PET-OMat-S (machine-learned potential) gives MoCo (Pmma, No. 51) an atomic volume of 12.9 A^3/atom.
PET-OMat-S (machine-learned potential) gives SnTiVN$_4$ (Cmc2$_1$, No. 36) an atomic volume of 10.5 A^3/atom.
r²SCAN predicts that YVNi2Sn2 (R3m) has an atomic volume of 18.9 A^3/atom.
PET-MAD-S 1.6+D3(BJ) (machine-learned potential) predicts that ZnSe (R-3m, No. 166) has an atomic volume of 24.5 A^3/atom. When ZnSe (F-43m) is measured, the volume is 22.76 Å³/atom (diffraction).
rVV10 predicts that C$_6$H$_2$B$_2$Cl$_2$S$_4$ (P-1, No. 2) has an atomic volume of 17.2 A^3/atom.
r²SCAN predicts that ordered W$_{0.75}$Mo$_{0.25}$N (Fmm2, No. 42) has an atomic volume of 10.2 A^3/atom.
PBEsol gives In$_7$GaN$_5$As$_3$ (P3m1, No. 156) an atomic volume of 19.0 A^3/atom.
PBEsol gives Cr$_3$Mo$_3$Ge$_2$ (R32, No. 155) an atomic volume of 13.3 A^3/atom.
TM predicts that PbHg2Te3 (P-3m1) (at 1 GPa) has an atomic volume of 28.7 A^3/atom.
HSE06 gives CrNi5Cu2 (I4/mmm) (remark: doubtful: it relaxed to a cell whose proportions differ from the given one's by over 8%) an atomic volume of 11.8 A^3/atom.
r²SCAN predicts that RhSn$_2$ (I4/mcm, No. 140) (+2% isotropic strain within the (001) plane) has an atomic volume of 20.3 A^3/atom. Measurements on unstrained RhSn2 (I4/mcm) find a volume of 19.25 Å³/atom (diffraction).
LDA gives Li$_3$Ge (Fm-3m, No. 225) an atomic volume of 13.8 A^3/atom.